In experiments on HgI2 (P42/nmc), the volume is 39.46 Å³/atom (diffraction). Calculations on α-HgI2 (space group P42/nmc) with rVV10 yield a cell volume per atom of 41.0 Å3/atom. Experiment gives unstrained Au2Al (phase not stated) a band gap of 0 eV (metallic, no gap). Calculations on MoSi2-type Au2Al (space group #139) (-3% uniaxial strain along [001], other dimensions held) with revPBE yield a calculated electronic band gap of 0.00 eV. In experiments on CsGeI3 (perovskite), the band gap is 1.6 eV. Calculations on cubic perovskite cesium germanium iodide with AM05 yield a calculated electronic band gap of 0.40 eV. With MACE-MPA-0 (machine-learned potential), we obtain for copper indium gallium oxide (CuInGaO4) (space group #74) a ΔEf of -1.43 eV atom⁻¹. Calculations on a nanosheet of ordered W0.5Mo0.5S2 (+0.75% uniaxial strain in its plane, at right angles to a shortest lattice vector) with Stillinger-Weber (force field) yield an E_strain of 0.539 meV/atom and a uniaxial stress (tension positive) of 0.814 N/m. Calculations on iron platinum boride (Fe3PtB2) (space group #42) with AM05 yield a magnetic moment per atom of 1.02 μB per atom. Calculations on strontium aluminum lead oxide (SrAl2PbO6) (space group #44) (at 3 GPa) with DFT (PBE) yield a cell volume per atom of 10.9 Å3/atom. Calculations on MgFBr (space group #194) (+2.4% uniaxial strain along [1-100], other dimensions held) with DFT (r2SCAN) yield a calculated lowest direct bandgap of 4.538 eV.